PBEsol gives rock-salt NbC in Fm-3m a mean atomic volume of 11 Å3/atom. Measurements on it find a volume of 11.16 Å³/atom (diffraction).
PBE gives Pb2ZnSSe2 in I-4m2, tetragonal a mean atomic volume of 33 Å3/atom.
PBE predicts that K4Ni7Ge2 in R-3m, rhombohedral has a lattice parameter a of 5.760 Å and a unit-cell parameter c of 27.46 Å.
HSE06@PBE predicts that 2H-PbI2 (-3.6% biaxial strain in the (0001) plane, other dimensions held) has a calculated direct gap E_g,dir of 2.686 eV. In the lab, unstrained PbI2 (hexagonal, P-3m1) shows a band gap of 2.32 eV (298 K).
HSE06 predicts that In2NP in Cm, monoclinic (remark: doubtful: the step to a band edge, which was taken from another method's bands, may not hold here) has a calculated VBM–CBM gap of 0.0 eV.
PET-OMAD-S (machine-learned potential) predicts that WMoSe6 in P4/mmm, tetragonal (at 4 GPa) has a mean atomic volume of 28 Å3/atom.
PBE0 gives NaLaHf2O6 in P4/mmm, tetragonal (at 9 GPa) a calculated direct gap E_g,dir of 6.095 eV.
r2SCAN predicts that ScAlAs2 in P3m1, trigonal has a CBM effective mass of 0.79 m_e.
PBE predicts that Pr2Cr21C6 in Fm-3m, cubic has a formation energy from the elements of 0.2 eV/atom.
LDA gives ScGe2SbS5 in P3m1 a CBM effective mass of 0.76 m_e.
LDA predicts that PbAl2TiO6 in R32, rhombohedral (at 6 GPa) has a mean atomic volume of 10 Å3/atom.
PBEsol predicts that VN in I4/mmm, tetragonal has a N(E) within ~0.4 eV of E_F of 0.836 states/eV per atom and a largest local spin magnetic moment μ_spin of 0.000 μB.
HSE06 gives CuAu-ordered GaAlN2 a calculated direct gap E_g,dir of 4.130 eV.
PBEsol gives CGe4Si7 in Cm, monoclinic (remark: without LO-TO splitting) a maximum zone-center phonon frequency (no LO-TO splitting) of 622 1/cm.
PW91 predicts that SrRuO3 in I4/mcm has a N(E) within ~0.2 eV of E_F of 0.462 states/eV per atom, a spin polarisation in the vicinity of the Fermi level of -29.91 % and a largest local spin magnetic moment μ_spin of 1.189 μB. Experimentally, SrRuO3 (perovskite, Pnma) has an ordered moment of 1.4 μB (for Ru, neutron diffraction).
PBEsol gives Ni6GeSi in P4/mmm, tetragonal (-2% biaxial strain in the (001) plane) a mean atomic volume of 10 Å3/atom.